Calculated properties

Task: estimate the BLYP result for a Nb atom occupying a W lattice site (NbW) in ordered W₀.₅Mo₀.₅O₃ (space group P4mm) (substituted fraction x = 1/4) (remark: doubtful).
Answer: total spin moment m_s of the cell 0.001 Bohr magnetons and maximum spin magnetic moment on a single atom 0.000 Bohr magnetons

Q: What does DFT (PBEsol) give for the (100) surface of Ga2AsCl (space group Pmn21) (7.9 Å film)?
A: The electron affinity is 4.08 eV.

Q: What does PBE+D3(BJ) give for an isolated sheet of ordered TiS₁.₅Se₀.₅ (space group Cm) (1 layer thick)?
A: The electron affinity is 5.85 eV.

Q: What does MACE-MPA-0 (machine-learned potential) give for InGe₁₄Si₃ (space group P31m) (dopants on nearby sites)?
A: The E_int of the pair (< 0 for attraction) is -0.070 eV.

Task: estimate the DFT (PBE) result for CdHgZnTe₃ (space group Cm).
Answer: shortest nearest-neighbor distance 2.675 angstrom

Q: What does AM05 give for the (0001) surface of corundum-type lutetium sulfide (d_slab = 9.0 Å) (remark: doubtful: it includes the strain energy of another functional's geometry)?
A: The surface energy σ is 0.15 J/m².

Task: estimate the vdW-DF-cx result for V substituting for Ta in TaIrO4 (space group Pmn21) (1 in 4).
Answer: substitution energy E_sub 0.30 eV

Q: What does DFT (r2SCAN) give for a neutral Al vacancy (VAl) (next to 8 Al and 4 Cu) in CuAl₄ (space group Immm) (aluminum-rich, 35 atoms/cell) (remark: doubtful: it includes the strain energy of another functional's geometry)?
A: The formation energy E_f is 0.54 eV.

Task: estimate the r²SCAN+rVV10 result for WMoS₂Se₂ (space group P3m1).
Answer: computed max. energy gap near E_F 0.556 eV and computed occupied-unoccupied gap 0.556 eV
Experiment gives WMoS2Se2 (alloy, P63/mmc) an optical gap of 1.74 eV (nanostructure, UV-Vis absorbance).

Q: What does DFT (PBE) give for the (0 0 1) surface of MnZnTe₂ (space group Pnnm) (d_slab = 6.3 Å)?
A: The DOS near E_F (about ±0.4 eV) is 0.448 states/eV per atom, the near-E_F spin polarization is -28.67 % and the maximum spin magnetic moment on a single atom is 4.012 Bohr magnetons.

Task: estimate the DFT (PBEsol) result for a neutral N vacancy in zinc-blende ScN (space group F-43m) (32-atom cell).
Answer: total spin moment m_s of the cell 0.998 Bohr magnetons and maximum spin magnetic moment on a single atom 0.023 Bohr magnetons

Task: estimate the DFT (LDA) result for a neutral vanadium vacancy (Vac_V) in vanadium aluminum carbide MAX phase (space group P6₃/mmc) (32-site supercell, all Δμ = 0 relative to the elemental phases) (remark: doubtful: it includes the strain energy of another functional's geometry).
Answer: formation energy E_f 4.12 eV